First-principles data

PET-OMAD-S (machine-learned potential) gives Al2C2Hf3Ta [P-3m1, trigonal] (ordering with P-3m1 symmetry, 17% of pairs unlike) a transverse speed of sound in a polycrystal of 2.991 km/s and an elastic Debye temperature of 394.0 K.

HSE12 gives Cl4In2RbTl [P2/m, monoclinic] a calculated band gap of 2.93 eV.

rev-vdW-DF2 predicts that SSe8Sn5Te [P3m1, trigonal] has a formation energy of -0.32 eV/atom.

r²SCAN+D3(BJ) predicts that C6H4Br2O2Se [Pc, monoclinic] (at 0.5 gigapascals) (remark: doubtful) has a mean electron effective mass of 1.05 m_e.

optB86b-vdW predicts that AlNaSe2 [I-42d, tetragonal] (uniaxial strain ε = -1.6% along [110]) has a calculated band gap of 2.71 eV.

DFT-LDA predicts that Hf2N4VZr [Pmmm, orthorhombic] (remark: doubtful: it includes the strain energy of another functional's geometry) has a formation energy of -1.85 eV/atom.

r²SCAN predicts that L10 FeNi (under +6.75% shear between [001] and [110]) has a net magnetic moment of 1.77 μB/atom. In experiments on unstrained FeNi (alloy, Fm-3m), the saturation moment per atom is 1.64 μB (magnetic induction).

HSE predicts that Mg5SSeTe3 [R3m, rhombohedral] (uniaxial strain ε = +2.4% along [1-100]) has a calculated smallest direct gap of 2.441 eV, an energy relative to the unstrained cell of 2.261 meV/atom and a uniaxial stress, positive in tension of 1.053 GPa.

GGA-PBEsol gives Cd3Mg3SSe5 [P3m1, trigonal] a calculated smallest direct gap of 1.159 eV.

SCAN0 gives Mg6SSeTe4 [P3m1, trigonal] a calculated band gap of 3.63 eV.

SCAN predicts that CoV2 [I4/mcm, tetragonal] has a density of states within about 0.2 eV of the Fermi level of 1.095 states/eV per atom.

MVS predicts that F30O6Se7 [R-3, rhombohedral] has a calculated smallest direct gap of 2.991 eV.

r²SCAN predicts that Ba5Bi4 [Cmce] (at 2 GPa) has a calculated band gap of 0.18 eV.

mBEEF gives Rh3W [P6_3/mmc, hexagonal] a density of states within about 0.2 eV of the Fermi level of 0.704 states/eV per atom.

HSE gives C2CsPdRb [P3m1, trigonal] a formation energy of -0.04 eV/atom.

MACE-MPA-0 (machine-learned potential) gives Al4As4GaSb [Imm2, orthorhombic] a shear modulus (Hill average) of 31.67 GPa, a Young's modulus (Hill average) of 82.79 GPa, a Poisson's ratio (Hill average) of 0.307, a Vickers hardness (empirical estimate) of 4.782 GPa, a longitudinal speed of sound in a polycrystal of 5.294 km/s and a transverse speed of sound in a polycrystal of 2.792 km/s.

HSE predicts that CaPdSr3 [I4mm, tetragonal] has a lowest optical phonon at the zone centre (negative if imaginary) of 61.17 cm⁻¹.

vdW-DF gives CoHfIrSc [F-43m, cubic] (ε_biax = +2% in the (110) plane) a net magnetic moment of 0.20 μB/atom.

MS-B86bl gives CsAsCl6 [F-43m] (on the lattice of CsVCl6) a calculated band gap of 1.68 eV.

HSE06+D3 gives C3H9ISn [P2_1/m, monoclinic] a calculated smallest direct gap of 5.239 eV.

r²SCAN gives V3Fe2Pt [P3m1] (remark: doubtful) a volume of 13.5 Å³/atom.

GGA-PBEsol gives Ir3Sc4 [R-3m, rhombohedral] (uniaxial strain ε = +0.5% along [11-20]) a volume of 18.2 Å³/atom.

r²SCAN+SOC predicts that LaPtSiSn [Cmcm, orthorhombic] (remark: doubtful: it includes the strain energy of another functional's geometry) has a formation energy of -1.05 eV/atom.

MACE-MPA-0 (machine-learned potential) gives Ag2HgSe2SiTe2 [Pm, monoclinic] (uniaxial strain ε = -3.6% along [001]) a volume of 29.4 Å³/atom.